LAK predicts that In3GaTe2Se2 (F222) (+2% uniaxial strain along [001]) has a theoretical band gap of 0.38 eV.
LDA gives wurtzite magnesium telluride (P63mc, No. 186) (uniaxial [1-100] strain of +1%) a hole effective mass (harmonic mean over directions) of 0.443 m0.
HSE06@PBE gives B4N3P (P-6m2, No. 187) a theoretical band gap of 0.38 eV.
GGA-PBE predicts that KTiHf2O6 (Fm-3m) has a net magnetic moment μ of 0.10 μ_B/atom.
GFN1-xTB (tight binding) gives a sheet of Si an average in-plane Young's modulus of the sheet of 56.90 N/m.
HSE06@PBE predicts that CdS (P63mc) has a theoretical direct band gap of 2.046 eV. In experiments on CdS (sphalerite, F-43m), the band gap is 2.42 eV (298 K).
HSEsol predicts that CO6Sn2 (C2, No. 5) has a theoretical direct band gap of 3.417 eV.
GGA-PBE predicts that L12 Pt3Sc has a mass density of 16.28 g/cm3, a mean NN distance of 2.832 Å, a lattice constant a of 4.006 Å and an average distance from the Sc site to its 12 nearest neighbors of 2.832 Å. Experimentally, it has a = 3.958 Å (diffraction).
optB88-vdW gives WTaS2Se2 (Pm) a mean density of states in a window of roughly ±0.4 eV centred on EF of 0.408 states/eV per atom.
GGA-PBEsol gives δ-titanium(III) nitride a mean density of states in a window of roughly ±0.2 eV centred on EF of 0.401 states/eV per atom and a ⟨vF⟩ of 7.368 10⁵ m/s.
PW91 gives GeLuPd (P63mc, No. 186) a mean density of states in a window of roughly ±0.2 eV centred on EF of 0.696 states/eV per atom.
GGA-PBEsol predicts that HgPbSSe (Pmm2, No. 25) (under an applied pressure of 3 GPa) has a theoretical band gap of 0.00 eV.